First-principles data

1. Zr₃GaC [Pm3̄m]: r²SCAN net moment 0.00 μB/atom
2. Ca₃CdO₄ [Cmmm]: r2SCAN0, of the electrons alone, at long wavelengths birefringence 0.012, refractive index 1.872
3. Al4B6O15 [R3]: r2SCAN0 net moment 0.00 μB/atom
4. Ba₃Y₄O₉ [R32]: MPB, on r2SCAN with the gap of HSE06 shortest wavelength at which a waveguide's dispersion is anomalous 644 nm
5. V2P [Pnma]: r²SCAN volume 12.5 Å³/atom
6. CsGaS2-mC16 [C2/c], (010) surface: r²SCAN surface energy 0.11 J/m2
7. Cs₃Au₄ [Immm]: r²SCAN density 7.61 g/cm³, energy above competing phases 22 meV/atom, cohesive energy 2.57 eV/atom, states at Fermi level 0.17 per eV per atom
8. Cu₃PS₄ [Pmn2₁]: HSE volume 17.6 Å³/atom; vs observed: volume 17.52 Å³/atom (diffraction)
9. ZnScGaO₄ [R3m]: r2SCAN+rVV10 net moment 0.00 μB/atom
10. kagome-staircase Mn₃V₂O₈: r²SCAN energy of formation -2.37 eV/atom
11. TaTc [Pm-3m], (221) surface: r²SCAN surface energy 3.52 J/m2
12. ZrGeTe₄ [Cmc2₁]: vdW-DF-cx density 6.51 g/cm³, energy above competing phases -4 meV/atom
13. Cu₂ZrTe₃ [C2/m]: GGA-PBEsol density 6.92 g/cm³, energy above competing phases -13 meV/atom, states at Fermi level 0.07 per eV per atom
14. GeSiTe₃ [C2/m]: r2SCAN+rVV10, without spin-orbit coupling, over all directions mean electron mass 0.31 m_e
15. GaGeI [Cmcm]: r2SCAN+rVV10 bulk modulus 26 GPa
16. (102)-oriented KBaAg₂Te₄ surface [I4mm]: r2SCAN+rVV10 surface energy 0.48 J/m2